First-principles data

| crystal | symmetry | system | measured | functional | volume [Å³/atom] |
|---|---|---|---|---|---|
| Zr<sub>4</sub>Ni<sub>3</sub>Rh | Amm2 | - | - | r2SCAN | 17.0 |
| Sm<sub>2</sub>RuAl<sub>3</sub> | P6<sub>3</sub>/mmc | non-spin-polarized | - | PBE | 20.1 |
| ThGeTe | Pnma | - | - | r²SCAN+rVV10 | 27.3 |
| URu2Si2 | I4/mmm | - | volume 16.32 Å³/atom (diffraction) | r2SCAN | 16.6 |
| Cs<sub>5</sub>BiCrO<sub>3</sub> | Cmcm | - | - | r2SCAN | 38.0 |
| PdAu3Bi2 | R-3m | - | - | PBE | 21.5 |
| YCuZn<sub>2</sub>Te<sub>4</sub> | R3m | - | - | r2SCAN | 28.4 |
| LaPtCu<sub>4</sub> | F-43m | - | - | r2SCAN | 15.3 |